DFT results

## Ga2SbS (space group C2/m)
HSE results
calculated E_gap: 0.00 eV

## AlBNSb (space group Pmm2)
HSE results
calculated E_gap: 0.00 eV

## AgNi4Sn (space group F-43m)
LDA results
calculated E_gap: 0.00 eV

## Ni4GaAlSn2 (space group Pmmm)
LDA results
calculated E_gap: 0.00 eV

## Sn2SSeTe2 (space group P3m1), -1% biaxial strain in the (0001) plane
rVV10 results
remark: doubtful: it relaxed to a cell whose proportions differ from the given one's by over 8%
calculated E_gap: 0.00 eV

## Pt2NiCuAl2 (space group R3m), +2.25% shear strain between [1-100] and [11-20]
HSE results
calculated E_gap: 0.00 eV

## PbO2 (space group I4/m), -3% uniaxial strain along [110]
DSH+SOC results
calculated E_gap: 2.26 eV
experimental value: unstrained PbO2 (β, P42/mnm): optical gap 1.7 eV

## GeSi2 (space group Imma), -3% biaxial strain in the (001) plane
GFN1-xTB (tight binding) results
remark: doubtful: the gap is so narrow that the bands may be crossed or inverted
calculated E_gap: 0.09 eV

## AgLi2LaP2 (space group P-3m1), -3% uniaxial strain along [0001]
LDA results
calculated E_gap: 0.16 eV

## Ba3SrTa2O9 (space group P-3m1), -1% biaxial strain in the (0001) plane
vdW-DF-cx results
calculated E_gap: 3.43 eV

## CuAlGaS3Br (space group Cm), +1.5% shear strain between [001] and [010]
TASK results
calculated E_gap: 2.01 eV

## Pt6Al2B (space group Fm-3m), on the lattice of Rh6Al2B
HSEsol+SOC results
calculated E_gap: 0.00 eV

## K2SrMgP2 (space group P-4m2), on the lattice of K2CaMgP2
HSE results
calculated E_gap: 2.22 eV

## BaLa2TiO6 (space group C2/m)
HSE results
calculated E_gap: 4.50 eV

## Ca5Mg3Si4 (space group P-43m)
r2SCANh results
calculated E_gap: 1.32 eV

## Sr2MgAu (space group Amm2)
HSEsol results
calculated E_gap: 0.00 eV

## HfSe2 (space group R-3m)
optB88-vdW results
calculated E_gap: 0.37 eV
experimental value: HfSe2 (P-3m1): band gap 1.13 eV (n-type)

## AcLuS3 (space group Cmcm)
HSE results
calculated E_gap: 1.76 eV

## In4NAs3 (space group P3m1), at 4.5 GPa
LDA results
calculated E_gap: 0.00 eV

## La4Se3SCl4 (space group Pm), +2.4% biaxial strain in the (001) plane
HSE results
calculated E_gap: 2.22 eV

## MnZrF6 (space group R-3)
r2SCAN+rVV10 results
calculated E_gap: 3.46 eV

## K2Na2GeO4 (space group C2/m)
GW (G₀W₀@r2SCAN) results
calculated E_gap: 2.29 eV

## ordered AuBr0.5I0.5 (space group P-421m), at 0.5 GPa
rMGGAC results
calculated E_gap: 2.20 eV

## full-Heusler MnCo2Ge, -4.5% biaxial strain in the (001) plane
GGA-PBEsol results
calculated E_gap: 0.00 eV
experimental value: unstrained MnCo2Ge (L21 Heusler, Fm-3m): band gap 0 eV (metallic, no gap)